TaTiSi$_2$ (Immm, No. 71)
functional: PBEsol
atomic volume: 14.8 Å^3/atom

TiGe$_2$O$_6$ (C2, No. 5)
functional: revPBE
theoretical energy band gap: 4.06 eV

wurtzite boron monophosphide (10-10) surface, 8.3 Å thick film
functional: AM05
E$_{vac}$ − E$_{VBM}$: 4.94 eV

CuRb$_3$O$_2$ (P2$_1$/c, No. 14), substitutional Cs on the Rb site (site 2 of 3), substituted fraction x = 1/12
functional: MACE-MPA-0 (machine-learned potential)
energy of substitution: 0.04 eV

AlInPAs (11-20) surface (R3m, No. 160), 6.2 Å thick film
functional: HSE06@PBE
E$_{vac}$ − E$_{VBM}$: 5.66 eV

Sn3ZnO4 (I4mm)
functional: PBE+D3(BJ)
theoretical smallest direct gap: 1.880 eV

Ti$_3$Pb (0001) surface (P6$_3$/mmc, No. 194), 4.7 Å thick film
functional: LDA
workfunction: 4.44 eV

W$_2$MgCdO$_8$ (P2, No. 3)
functional: PBE
unit cell dimension a: 4.906 Å
lattice parameter b: 5.893 Å
unit-cell parameter c: 5.073 Å

Cd2Mg3Zn5Te10 (Pm)
functional: LDA
remark: doubtful: it includes the strain energy of another functional's geometry
enthalpy of formation: -0.50 eV/atom

awaruite (Ni$_3$Fe)
functional: PBEsol
atomic volume: 10.6 Å^3/atom
experimental value: volume 11.14 Å³/atom (diffraction)

Sb$_2$STe$_2$ (R3m, No. 160), atomically thin sheet, 1 monolayer
functional: PBE+D3(BJ)
remark: doubtful
E$_{vac}$ − E$_{VBM}$: 4.81 eV

Cs2Pt3S2Se2 (Fmm2)
functional: PBEsol
directionally averaged hole effective mass (harmonic mean): 1.017 m0

CdAg$_2$ (110) surface (Immm, No. 71), 9.8 Å thick film
functional: r2SCAN
workfunction: 4.42 eV

InSc$_3$Y$_2$N$_6$ (Pm, No. 6)
functional: HSEsol
theoretical maximum bandgap in the neighbourhood of the Fermi energy: 2.073 eV
theoretical energy separation between the highest filled and lowest empty states: 2.073 eV

Mo$_2$WS$_3$Se$_3$ (Cm, No. 8), neutral vacant Mo site (next to 2 S and 4 Se), 27 atoms per supercell, pure elements as reference
functional: PBE+D3(BJ)
formation enthalpy: 6.01 eV

WMoO6 (Pmn21)
functional: vdW-DF2
electron effective mass m*: 0.86 m0